Simulation summary

formula; space group; system; functional; remark; largest atomic spin magnetic moment [μB]; measured
SrMn2F6; #12; -; HSE06; not the ground state; 4.414; -
Ca2CrTaO6; #12; -; PBEsol; not the ground state; 2.398; -
BaSr2Mn2Si4O14; #5; -; PBEsol; -; 3.290; -
FrRuF6; R-3m; (11-20) surface, 4.1 Å film; PBEsol; -; 1.721; -
CaCu3Sn4O12; #204; -; r²SCAN-L; -; 0.616; -
CoC4N2H4Cl2; #65; -; EV93; -; 2.564; -
Fe2Pd5; #15; (001) surface plane, 7.0 Å film; HSE06; doubtful: the result may have an error that comes from the set-up or the analysis; 3.764; -
Cu2Te2O5Cl2; #81; -; r²SCAN+D4; not the ground state; 0.659; ordered moment = 0.88 μB (single crystal, for Cu, 2 K, single-crystal neutron diffraction with polarimetry)